crystal & symmetry & system & method & remark & result & measured \\
\hline
Pt$_{4}$FeMn$_{3}$ & P4/mmm, tetragonal & - & PBEsol+SOC & not the ground state & net magnetic moment 2.0 μB/atom & - \\
Pt$_{4}$MnSc & F$\bar{4}$3m, cubic & - & PBEsol & - & formation energy -0.5 eV/atom & - \\
Ni$_{3}$GeSe$_{4}$ & Pmm2, orthorhombic & - & MACE-MPA-0 (machine-learned potential) & - & volume 20 Å³/atom & - \\
C8H14O6Te2 & P-1 & - & B3LYP+SOC & - & calculated smallest direct gap 5.496 eV & - \\
C4H8N10O8 & P-1 & - & r2SCAN+D3(BJ) & doubtful & hole mass (harmonic mean over directions) 6.792 m_e & - \\
IrCsS2 & R3m & - & MACE-MPA-0 (machine-learned potential) & - & elastic constant C44 28.21 GPa; Poisson's ratio (Hill average) 0.267; longitudinal speed of sound in a polycrystal 4.135 km/s; transverse speed of sound in a polycrystal 2.332 km/s; elastic Debye temperature 270.2 K & - \\
GeBiSbTe4 & - & sheet, +1.2% biaxial strain in its plane & SCAN & doubtful & electron affinity 5.1 eV & - \\
Mo2Rh3 & I4/mmm & - & PBEsol & - & calculated band gap 0.0 eV & - \\
Cu$_{5}$Ti & F$\bar{4}$3m, cubic & - & PET-OMAD-S (machine-learned potential) & - & lowest optical phonon at the zone centre (negative if imaginary) 58.68 cm⁻¹ & - \\
SnZr$_{2}$ & P6$_{3}$/mmc, hexagonal & - & LAK & - & density of states within about 0.2 eV of the Fermi level 0.297 states/eV per atom & - \\
wurtzite GaP & P63mc & at 6 GPa & PBEsol & - & calculated smallest direct gap 1.470 eV & GaP (P63mc): band gap 2.19 eV (nanostructure, film, 10 K, photoluminescence excitation) \\
PtCu6Pb & P-6m2 & - & PBEsol & doubtful: the k-mesh, or the interpolation on it, may be too coarse & density of states within about 0.2 eV of the Fermi level 0.254 states/eV per atom & - \\
AlKSiO$_{4}$ & I$\bar{4}$, tetragonal & -1.5% (001) biaxial strain & LDA & - & hole mass (harmonic mean over directions) 2.745 m_e; energy relative to the unstrained cell 2.438 meV/atom; mean in-plane stress, positive in tension -1.589 GPa & - \\
AlKTe$_{2}$ & Immm, orthorhombic & - & r²SCAN & - & formation energy -0.9 eV/atom & - \\
carbon dioxide (CO$_{2}$) & C2/c, monoclinic & - & rVV10 & - & mean electron effective mass 0.70 m_e & - \\
Ag$_{2}$Pt$_{3}$Fe$_{4}$ & C2/m, monoclinic & - & r²SCAN & doubtful: it includes the strain energy of another functional's geometry & formation energy 0.0 eV/atom & - \\